First-principles data

r2SCAN+D3(BJ) predicts that MgPbO3 (No. 62) (at 5 GPa) has a theoretical energy gap of 1.0 eV.
MACE-MPA-0 (machine-learned potential) gives a two-dimensional structure of ordered ZrSe1.5S0.5 (-3% biaxial strain in its plane) a strain energy of 18.57 meV atom⁻¹ and a mean in-plane stress (σ_xx + σ_yy)/2 (negative in compression) of -2.557 N/m.
SCAN predicts that Hf2VNb3N6 (No. 156) has a D(E) averaged from about 0.4 eV below to about 0.4 eV above E_F of 0.492 states/eV per atom.
PBEsol predicts that Zr3SiO8 (No. 71) has a volume per atom of 11 Å³ per atom.
PET-MAD-S 1.6 (machine-learned potential) gives MoGeSi (Cmmm) (+2.4% uniaxial strain along [001]) a strain energy of 9.775 meV atom⁻¹ and an axial stress under uniaxial loading (tensile positive) of 9.316 GPa.
WC gives Ca2ScNbO6 (P4/mmm) (remark: doubtful: it includes the strain energy of another functional's geometry) a ΔE_f of -3.1 eV per atom.
LDA gives ZrTa4C5 (C2/m) (-2.4% biaxial strain in the (001) plane) a D(E) averaged from about 0.2 eV below to about 0.2 eV above E_F of 0.290 states/eV per atom.
RPBE predicts that SnTiSi2O8 (No. 47) has a ΔE_f of -2.0 eV per atom.
SevenNet-l3i5 (machine-learned potential) gives LaTaO4 (No. 115) (on the lattice of YTaO4) (remark: doubtful) a softest optical mode frequency at q = 0 (negative if unstable) of -100.7 cm^-1.
r2SCAN+rVV10 gives ScBN2 (No. 160) a volume per atom of 10 Å³ per atom.
r2SCAN predicts that W2MoC3 (P-6m2) (+2% uniaxial strain along [11-20]) has a lattice constant c of 8.482 Å, a density of 13.10 g/cm^3, a mean nearest-neighbour distance of 2.196 Å, a minimum first-shell distance around Mo of 2.196 Å, a distance from molybdenum to the furthest atom in its first coordination sphere of 2.212 Å and an average transverse strain of -0.414 %.
rSCAN predicts that Cs2CO3 (P63/mcm) has a volume per atom of 20 Å³ per atom. Experimentally, Cs2CO3 (P21/c) has a volume of 21.21 Å³/atom (diffraction).